DFT results

[BLYP] Zr2Ta2NbNi (space group C2/m): calculated band gap = 0.00 eV
[HSE06] strontium magnesium zinc germanide (Sr4MgZn3Ge4) (space group Pmm2, no. 25) (remark: doubtful: it includes the strain energy of another functional's geometry): energy relative to the Imm2 order = 0.640 meV/atom
[r2SCAN] Hf3Pd (space group Pm-3n): lattice constant a = 5.396 Å, density = 13.57 g/cm³, mean distance to the nearest neighbour = 2.778 Å
[GLLB-SC] cubic cadmium selenide (space group F-43m, no. 216), +0.75% uniaxial strain along [111]: calculated band gap = 1.34 eV [measured: unstrained CdSe (zincblende, F-43m): band gap 1.7 eV (300 K)]
[PBEsol+SOC] MnFe2PtPd2 (space group C2/m): density of states within about 0.2 eV of the Fermi level = 0.705 states/eV per atom, largest spin moment on one atom = 3.594 μB, largest orbital moment on one atom, in size = 0.061 μB
[SG4] Y-Au-Mg compound Y3Au2Mg3 (space group P-62m, no. 189): energy of formation = -0.48 eV per atom
[r2SCAN] ZrNb2SiC4 (space group R3m, no. 160): density of states within about 0.2 eV of the Fermi level = 0.192 states/eV per atom
[rSCAN] gold silver chloride (AuAgCl6) (space group P312, no. 149), +1.5% biaxial strain in the (0001) plane: calculated smallest direct gap = 0.634 eV
[PBEsol] hafnium tungsten vanadium carbide (HfWV2C4) (space group C2/m, no. 12): density of states within about 0.2 eV of the Fermi level = 0.426 states/eV per atom, shear modulus (Hill average) = 200.2 GPa, Young's modulus (Hill average) = 493.4 GPa, Poisson's ratio (Hill average) = 0.232, longitudinal speed of sound in a polycrystal = 7.330 km/s, transverse speed of sound in a polycrystal = 4.328 km/s
[rev-vdW-DF2] bismuth selenobromide (space group P21/m, no. 11): onset of strong absorption (10 per μm) = 2.240 eV, reflectance at 589 nm = 37.20 %, refractive index at 589 nm = 4.108, extinction coefficient at 589 nm = 0.271, refractive index at 193 nm = 0.634, extinction coefficient at 193 nm = 1.258
[PET-OMAD-S (machine-learned potential)] silver aluminum silicide (Ag9Al5Si) (space group R3, no. 146): lowest optical phonon at the zone centre (negative if imaginary) = -35.16 cm⁻¹
[r2SCAN] Zr4PtGa (space group I422): volume = 20.3 Å³ per atom
[r2SCAN+rVV10] Mg-Mn-Ir-Pt compound MgMnIrPt (space group F-43m, no. 216) (remark: not the ground state): volume = 14.5 Å³ per atom
[r2SCAN] 2H-silicon carbide, started as wurtzite: static permittivity = 10.0 [measured: SiC (phase not stated): static permittivity 9.72 (single crystal, infrared Lorentz oscillator parameter)]
[r2SCAN] ordered CdSe0.6Te0.4 (space group R-3m, no. 166): calculated band gap = 0.00 eV [measured: CdSe0.6Te0.4 (hexagonal, P63mc): band gap 1.55 eV (film, optical absorption)]
[HSE06] NiNb2O6 (space group P-421m): energy of formation = -2.54 eV per atom